Calculated properties

r2SCAN+rVV10, from the optical spectrum gives tetragonal La8GeSb5 [I-4] an ω_p,intra of 1.95 eV.

DFT-r2SCAN predicts that CuPd2Ir3O6 [P-3m1] has a volumetric mass density of 10.53 g/cm^3, an E_hull (compound itself excluded from the hull) of 211 meV atom⁻¹, an atomisation energy per atom of 4.73 eV atom⁻¹ and a density of states at the Fermi level of 0.13 per eV per atom.

DFT-r2SCAN predicts that lithiated spinel TiLiO2 has a spectrally averaged (700–1350 nm) volume-normalised absorption of a small nanosphere in water of 24.8 μm² per μm³ and a spectrally averaged (400–700 nm) volume-normalised absorption of a small nanosphere in water of 13.4 μm² per μm³.

As measured, GeO2 (P42/mnm) has a thermal conductivity of 52.9 W/(m K) (film, 1100 nm, along c, 300 K, time-domain thermoreflectance). DFT-r2SCAN predicts that rutile GeO2 (temperature: 300, grain: 20) has a lattice contribution to the thermal conductivity at 300 K, maximized over direction (Boltzmann equation, r2SCAN functional) of 62.24 W/(m K), an average lattice thermal conductivity κ_L at 300 K without isotope scattering (Boltzmann transport equation, r2SCAN) of 49.33 W/(m K), a 4ph scattering rate Γ_4ph normalised by the total rate for heat-carrying modes at 300 K (BTE with r2SCAN force constants) of 2.5 %, a mean free path above which phonons carry half of the heat at 300 K (Boltzmann transport, r²SCAN) of 61.9 nm, a lattice contribution to the thermal conductivity along a at 300 K (Boltzmann transport, r2SCAN functional) of 39.01 W/(m K) and a κ_ph(300 K) parallel to b from the Peierls–Boltzmann equation at the r²SCAN level of 39.01 W/(m K).

DFT-r2SCAN gives Na3BaTa4O12 [Im-3] a phonon-limited resistivity at 300 K along the most conductive direction (r2SCAN) of 29.53 μΩ-cm, a resistivity ratio of the least conductive to the most conductive direction at the r2SCAN level of 1.00, a phonon contribution to the resistivity at 77 K (Ziman formula, r2SCAN meta-GGA) of 2.10 μΩ-cm, a temperature coefficient of the phonon-limited resistivity at 300 K in r2SCAN of 0.473 % per K, a Drude mean free time of electrons at 300 K from the r2SCAN functional of 20.6 fs and a r2SCAN plasma frequency of 2.84 eV.

r2SCAN+U predicts that rhombohedral Ni2S3O12 [R-3] has a net magnetization of 0.00 μ_B/atom.

HSEsol predicts that monoclinic Si7P8 [C2/m] has a theoretical E_g^dir of 0.60 eV, a volumetric mass density of 2.29 g/cm^3 and an E_hull (compound itself excluded from the hull) of 51 meV atom⁻¹.

G0W0 from PBEsol predicts that CsCl-type RuV (start: PBEsol) has a G0W0 quasiparticle weight at the Fermi level (PBEsol starting point) of 0.66, a G0W0 band narrowing at the Fermi level (PBEsol starting point) of 0.00 % and a PBEsol+G0W0 occupied QP bandwidth of 8.48 eV.

anisotropic Eliashberg theory in r2SCAN predicts that monoclinic LiC5 [C2/m] (spin-orbit: if heavy) has an anisotropic Eliashberg Tc with the r2SCAN functional (incl. SOC correction, if any) of 1.4 K.

DFT-HSE06 gives Pt2HfO6 [Cmmm] a theoretical energy band gap of 1.79 eV.

r2SCAN+U+rVV10, without spin-orbit coupling, averaged at 300 K, over all directions gives Be2Ni3O8 [R-3m] a mean hole effective mass m_h* of 5.86 m0.

r2SCAN+rVV10 predicts that orthorhombic Zn3AsI3 [Pmm2] has a volumetric mass density of 5.11 g/cm^3, an E_hull (compound itself excluded from the hull) of -11 meV atom⁻¹ and an atomisation energy per atom of 2.30 eV atom⁻¹.